Simulation summary

Task: estimate the r2SCAN result for Si4TaW (P4/nmm).
Answer: formation energy from the elements -0.35 eV per atom

Q: What does strained cells' levels (r²SCAN, without spin-orbit coupling) give for Cd4P3Sb (Pc) (temperature: 600, bands: hse06, carriers: holes, doping: 19)?
A: The valence-band deformation potential is 1.2 eV.

Q: What does r²SCAN+rVV10 give for GaKTe2 (C2/c)?
A: The V/N is 35.0 Å^3/atom.

Q: What does HSE06 with spin-orbit coupling where it matters give for Bi2S3 (P21/m)?
A: The average electron effective mass is 0.37 m_e.
As measured, Bi2S3 (Pnma) has an electron mass of 0.76 m_e (polycrystal, 3.4e+19 carriers per cm³, 295 K).